{"formula": "Cs2TaOF5", "sg": "#107", "xc": "r2SCAN+rVV10", "ΔE_f [eV atom⁻¹]": -3.35}
{"formula": "Sr3Ni2O5F2", "sg": "#139", "xc": "r²SCAN", "ΔE_f [eV atom⁻¹]": -2.48}
{"formula": "ZrRh4Al8 intermetallic", "sg": "#139", "xc": "PBE", "ΔE_f [eV atom⁻¹]": -0.77}
{"formula": "cesium magnesium nickel hydride Cs2MgNiH6", "sg": "#139", "xc": "r2SCAN+rVV10", "ΔE_f [eV atom⁻¹]": -0.11}
{"formula": "GeBPO6", "sg": "#1", "xc": "HSE06", "ΔE_f [eV atom⁻¹]": -2.12}
{"formula": "I2O5", "sg": "#7", "xc": "r2SCAN+D4", "ΔE_f [eV atom⁻¹]": -0.25, "expt.": "I2O5 (P21/c): formation enthalpy = -158.1 kJ/mol"}
{"formula": "potassium thallium sulfide KTlS2", "sg": "#119", "xc": "HSEsol", "ΔE_f [eV atom⁻¹]": -0.70}
{"formula": "Ti5VGa2 intermetallic", "sg": "#115", "xc": "PBEsol", "ΔE_f [eV atom⁻¹]": -0.30}
{"formula": "GeH2Br2", "sg": "#15", "xc": "r2SCAN+D4", "ΔE_f [eV atom⁻¹]": -0.32}
{"formula": "thallium tin fluoride TlSnF3", "sg": "#160", "xc": "r2SCAN+rVV10", "ΔE_f [eV atom⁻¹]": -2.19}
{"formula": "ScFeSi", "sg": "Pnma", "xc": "r²SCAN", "ΔE_f [eV atom⁻¹]": -0.61}
{"formula": "Fe3Co4Si", "sg": "Im-3m", "xc": "PBE", "ΔE_f [eV atom⁻¹]": -0.19}
{"formula": "Au6In2Ga", "sg": "P-62m", "xc": "r²SCAN", "ΔE_f [eV atom⁻¹]": -0.09}
{"formula": "Zn", "sg": "R-3m", "xc": "r²SCAN", "ΔE_f [eV atom⁻¹]": 0.02}
{"formula": "tantalum nickel boride Ta6Ni5B4", "sg": "#44", "xc": "PBE", "ΔE_f [eV atom⁻¹]": -0.55}
{"formula": "Cu2Cd3O4Cl2", "sg": "#139", "xc": "r²SCAN", "ΔE_f [eV atom⁻¹]": -0.97}
{"formula": "cerium zirconium antimonide CeZrSb", "sg": "#139", "xc": "r²SCAN", "ΔE_f [eV atom⁻¹]": -0.89}
{"formula": "NaCaSbTe3", "sg": "#8", "xc": "r2SCAN+rVV10", "ΔE_f [eV atom⁻¹]": -0.97}
{"formula": "AgSbF9", "sg": "#1", "xc": "r2SCAN+rVV10", "ΔE_f [eV atom⁻¹]": -1.70}
{"formula": "neodymium manganese rhenium oxide NdMnReO6", "sg": "#4", "xc": "r²SCAN", "ΔE_f [eV atom⁻¹]": -2.42}
{"formula": "rubidium potassium barium arsenide Rb2K2BaAs2", "sg": "#62", "xc": "r2SCAN+rVV10", "ΔE_f [eV atom⁻¹]": -0.65}
{"formula": "potassium lithium lead oxide KLi3PbO4", "sg": "#87", "xc": "r²SCAN", "ΔE_f [eV atom⁻¹]": -1.65}
{"formula": "LaCu4Zn intermetallic", "sg": "#187", "xc": "r²SCAN", "ΔE_f [eV atom⁻¹]": -0.17}
{"formula": "yttrium copper telluride YCuTe2", "sg": "#156", "xc": "r²SCAN", "ΔE_f [eV atom⁻¹]": -1.06}